Calculated properties

compound  space group  system  experimental value  theory  result
cubic perovskite BaNbO3  Pm-3m  Ti substituting for Nb, 25% Ti  -  r²SCAN  unit cell dimension a 4.076 Å; average distance from the dopant site to its 6 nearest neighbors 2.034 Å; relative change in volume per atom -1.769 %
MgCdSSe  Cm, No. 8  -  -  HSE06  unit cell dimension a 15.39 Å; unit-cell parameter b 4.194 Å; lattice constant c 7.239 Å; crystal density 3.985 g/cm3; mean nearest-neighbor separation 2.511 Å; lattice angle β of the conventional cell 117.9 °
TiTaIr2Co4  P4mm  Fe substituting for Ir, 1 in 8  -  r²SCAN  unit cell dimension a 3.792 Å; lattice constant c 7.123 Å; relative change in volume per atom 1.853 %
intermetallic PtPd3Ga4  R3, No. 146  palladium-site cobalt, 1 in 12  -  r²SCAN  unit cell dimension a 6.931 Å; lattice constant c 8.442 Å; average distance from the dopant site to its 13 nearest neighbors 2.749 Å; relative change in volume per atom -1.079 %
ordered Hf0.5Ti0.5B2  I-4m2, No. 119  -  -  r²SCAN  unit cell dimension a 3.205 Å; lattice constant c 10.75 Å; crystal density 8.114 g/cm3; mean nearest-neighbor separation 1.989 Å; shortest nearest-neighbor distance 1.719 Å
KNbO3  Amm2  -  a = 3.971, b = 5.697, c = 5.72 Å (diffraction, on the paper's own axes)  r²SCAN  unit cell dimension a 3.966 Å; unit-cell parameter b 5.715 Å; lattice constant c 5.742 Å
hafnium niobium carbide (HfNb3C4)  Cmmm, No. 65  niobium-site titanium (site 1 of 2), 1 in 12  -  r²SCAN  unit cell dimension a 6.379 Å; unit-cell parameter b 9.019 Å; lattice constant c 3.187 Å; average distance from the dopant site to its 6 nearest neighbors 2.213 Å; relative change in volume per atom -0.551 %
ordered Ga0.4Al0.6P  Cm, No. 8  phosphorus-site oxygen (site 5 of 5), 1 in 15  -  r²SCAN  unit cell dimension a 6.584 Å; unit-cell parameter b 3.801 Å; lattice constant c 16.02 Å; average distance from the dopant site to its 4 nearest neighbors 2.200 Å; relative change in volume per atom -2.576 %
Ta2TiO6  C2/m  N substituting for O (site 4 of 5), 8.33% N  -  r²SCAN  unit cell dimension a 9.075 Å; unit-cell parameter b 6.746 Å; lattice constant c 7.377 Å; average distance from the dopant site to its 3 nearest neighbors 2.001 Å; relative change in volume per atom -0.205 %
L10 NiPt  P4/mmm, No. 123  nickel-site copper, 1 in 16  -  PBEsol  unit cell dimension a 2.684 Å; lattice constant c 3.572 Å; average distance from the dopant site to its 12 nearest neighbors 2.641 Å; relative change in volume per atom 0.189 %
4H-SnS2  P63mc, No. 186  tin-site zinc, 1 in 8  -  r²SCAN+rVV10  unit cell dimension a 3.657 Å; lattice constant c 11.58 Å; average distance from the dopant site to its 6 nearest neighbors 2.504 Å; relative change in volume per atom -3.285 %
Ir8Rh4Co4Al15Ga  R3m, No. 160  -  -  r²SCAN  unit cell dimension a 8.359 Å; lattice constant c 20.51 Å
ZrSn3S4Se4  C2/m, No. 12  sulfur-site arsenic (next to 3 Sn), 25% As  -  r²SCAN  unit cell dimension a 13.39 Å; unit-cell parameter b 7.577 Å; lattice constant c 7.744 Å; average distance from the dopant site to its 3 nearest neighbors 2.703 Å; relative change in volume per atom 1.535 %
Ga2S2Te  I41md, No. 109  gallium-site sodium, 1 in 16  -  HSE06  unit cell dimension a 7.260 Å; lattice constant c 10.38 Å; average distance from the dopant site to its 4 nearest neighbors 2.825 Å; relative change in volume per atom 3.666 %
Al8As3Sb5  Pm  Bi substituting for Sb (site 2 of 4), 1 in 20  -  HSE06  unit cell dimension a 5.978 Å; unit-cell parameter b 8.472 Å; lattice constant c 8.482 Å; average distance from the dopant site to its 4 nearest neighbors 2.711 Å; relative change in volume per atom 0.267 %
Pb4SSeTe2  P2/m, No. 10  -  -  r²SCAN  unit cell dimension a 7.713 Å; unit-cell parameter b 4.460 Å; lattice constant c 7.725 Å